Formula  Space group  expt.  Theory  Eg (r2SCAN, no SOC) [eV]
RbTl3I4  Cmmm  -  r²SCAN  2.65
YS2  No. 12  -  r²SCAN  2.21
K2MgHfSe4  No. 10  -  r²SCAN  1.34
K3Na2SnBi3  No. 73  -  r²SCAN  0.33
TlLaSe2  P63/mmc  -  r²SCAN  2.00
Tl2PdF6  No. 164  -  r²SCAN  2.06
C14H12O3  No. 2  -  r²SCAN  3.12
CsV3O6(TeO3)2  No. 173  -  r²SCAN  2.93
Be3(AsO4)2·2H2O  C2/c  -  r²SCAN  5.17
CaHf2WO8  No. 65  -  r²SCAN  2.89
K4InCl5  No. 12  -  r²SCAN  3.95
K3IrCl6  No. 14  -  r²SCAN  2.35
K2UO2(C2O4)(SO4)·3H2O  No. 2  -  r²SCAN  2.05
C15H15FN2O2  No. 2  -  r²SCAN  3.48
K2S2O6  No. 150  -  r²SCAN  6.00
Fr2PdCl6  No. 225  -  r²SCAN  1.62
SrPdO2  No. 63  -  r²SCAN  0.98
KBiCu2Cl6  R-3  -  r²SCAN  2.26
SrMg2(PO4)2  P-3  -  r²SCAN  5.54
C10H10N4  P-1  -  r²SCAN  2.53
RbAuS3  No. 15  -  r²SCAN  2.11
C11H11ClNO5Re  Pc  -  r²SCAN  3.00
Hf3O3N2  No. 36  -  r²SCAN  3.73
ReSeS  P-1  ReSeS (alloy, P-1): optical gap 1.39 eV (exciton peak in optical absorption)  r²SCAN  1.15